Calculated properties

With PET-OMAD-S+D3(BJ) (machine-learned potential), we obtain for Mo3S2Se3Te in #8 (remark: without LO-TO splitting) a highest phonon wavenumber at q = 0 (without LO–TO splitting) of 416 1/cm.

With PBEsol, we obtain for Al2LaCaSi2 in #12 a density of states within about 0.4 eV of the Fermi energy of 0.456 states/eV per atom, a Hill-averaged shear modulus GH of 50.37 GPa, an E_VRH of 121.2 GPa, a Hill-averaged Poisson ratio of 0.203, a speed of sound (longitudinal, polycrystalline) of 6.087 km/s and a transverse sound velocity vt of the polycrystalline aggregate of 3.717 km/s.

Calculations on La3Ba (110) in #123 (7.9 Å thick film) with HSE06 yield a density of states within about 0.2 eV of the Fermi energy of 1.409 states/eV per atom.

Calculations on Ti5Te4 (101) in #87 (6.9 Å thick film) with vdW-DF3-opt1 yield a work function of 3.93 eV.

With HSE06, we obtain for CoLaBN (100) in #129 (16.6 Å thick film) a density of states within about 0.2 eV of the Fermi energy of 0.173 states/eV per atom.

With PET-OMat-S (machine-learned potential), we obtain for MoCr3B4 in #8 a formation enthalpy of -0.49 eV/atom.

Calculations on the (100) surface of La3GeN in P4/mbm (10.5 Å film) with PBEsol yield a surface energy σ of 0.82 J/m².

Calculations on a neutral Zr-on-Hf antisite in Hf2ZrC2N in P-3m1 (24-atom cell) with r2SCAN+SOC yield a density of states within about 0.4 eV of the Fermi energy of 0.153 states/eV per atom.

Calculations on the point defect Al_Si in Ga4Ba3Si2 in #12 (1 in every 6 substituted) with HSE06 yield a density of states within about 0.4 eV of the Fermi energy of 0.362 states/eV per atom.

Calculations on NiPdPtMo (110) in #99 (3.8 Å thick film) with PBEsol yield a work function of 4.96 eV.

With PBEsol, we obtain for Hg3Zn3Se2Te4 in Pmm2 a volume of 29.1 A^3/atom.

With r²SCAN, we obtain for ZnNi4Ca2P3 in #115 an a-axis lattice constant of 3.947 angstrom and a c of 9.297 angstrom.

With EAM (force field), we obtain for AlCu4Ag2 in #160 a Hill-averaged shear modulus GH of 31.75 GPa, an E_VRH of 87.34 GPa, a single-crystal elastic constant C11 of 163.5 GPa, a single-crystal elastic constant C12 of 90.74 GPa, a single-crystal elastic constant C13 of 87.10 GPa and a single-crystal elastic constant C33 of 197.1 GPa.

Calculations on AlGa3S4I4 in Cm with r2SCAN+D3(BJ) yield a hole conductivity effective mass (directional harmonic mean) of 0.790 m0, a Hill-averaged shear modulus GH of 12.57 GPa, an E_VRH of 30.80 GPa, a ΔE_mix vs. Pmn21 GaSI and Pmn21 AlSI of 0.761 meV atom⁻¹ and a Hill-averaged Poisson ratio of 0.225.

Calculations on the (001) surface of KICl2 in C2/c (13.0 Å film) with SevenNet-l3i5 (machine-learned potential) yield a surface energy σ of 0.06 J/m².

Calculations on Al2SeSTe in Cc with HSE06 yield a ΔE_mix vs. I41md Al2Se2Te and I41md Al2S2Te of 0.722 meV atom⁻¹.

Calculations on the point defect In_Cd (next to 1 S, 1 Se and 2 Te) in ordered CdS0.25Se0.5Te0.25 in #28 (1 in every 16 substituted) with r²SCAN yield a substitution energy E_sub of 0.90 eV.

With r²SCAN, we obtain for Ga13CN in #160 (remark: doubtful: the cell and its end members may not have kept one structure) a ΔE_mix vs. R-3m Ga13C2 and R-3m Ga13N2 of -17.28 meV atom⁻¹.

Calculations on a neutral Pd vacancy (site 1 of 2) in Ba2Pd6SnSb in C2/m (30-atom cell, from the pure elements) with GAM (remark: doubtful: it includes the strain energy of another functional's geometry) yield an E_f of 0.48 eV.

Calculations on Co6Hf2B in #225 with PBEsol yield a formation enthalpy of -0.46 eV/atom.

With r²SCAN, we obtain for Mo3Ti in #71 a formation enthalpy of -0.14 eV/atom.

With PBEsol, we obtain for the point defect F_i (q = 0) in CuPdTl2F6 in #139 (30 atoms per supercell) (remark: doubtful: the average over energy may be far from the value at the Fermi level itself, and can even change the other way) a density of states within about 0.4 eV of the Fermi energy of 0.332 states/eV per atom.

With PBEsol, we obtain for a (11-20)-oriented slab of IrKS2 (slab thickness of about 11 Å, indexed in the ordered cell, K atoms nearest the surface replaced with Cs) an E_vac − E_CBM of 2.34 eV.

Calculations on SnAu5 in #155 with PBEsol yield a volume of 17.8 A^3/atom. Experiment gives it a volume of 17.88 Å³/atom (diffraction).

With SCAN0, we obtain for the point defect Ta_Zr in ZrRb2Cl4Br2 in #87 (1 in every 4 substituted) (remark: doubtful) a computed largest eigenvalue gap in the neighborhood of the Fermi level of 2.700 eV. In the lab, undoped ZrRb2Cl4Br2 (alloy, Fm-3m) shows an optical gap of 3.78 eV (optical band gap).

With PBEsol, we obtain for Cu2TlCsCl4 (010) in #23 (11.9 Å thick film) a VBM depth below vacuum of 5.41 eV.

With MS-B86bl, we obtain for a neutral Ir vacancy (next to 12 Ir) in Ir7Pt in Fm-3m (32-atom cell, Ir-rich) (remark: doubtful: it includes the strain energy of another functional's geometry) an E_f of 2.28 eV.

Calculations on Al6MoNb (010) in #12 (3.9 Å thick film) with PBEsol yield a magnetic moment per atom of 0.00 Bohr magnetons per atom.

With HSE06, we obtain for BiLuO4 (001) in #13 (10.8 Å thick film) an E_vac − E_CBM of 5.90 eV.

With r²SCAN, we obtain for Cd3Zn2Se3S2 in Cm a formation enthalpy of -0.80 eV/atom.

With r2SCAN+rVV10, we obtain for an ultrathin sheet of Pd2CrO6 in #12 (1 layer thick) a mean distance to the closest neighbouring atom of 1.957 angstrom, a distance between the outermost atomic planes of 1.990 angstrom, an a-axis lattice constant of 2.969 angstrom and a lattice parameter b of 15.57 angstrom.

Calculations on Ir6LaSr2Si6 in #69 with N12 yield a computed bandgap of 0.00 eV.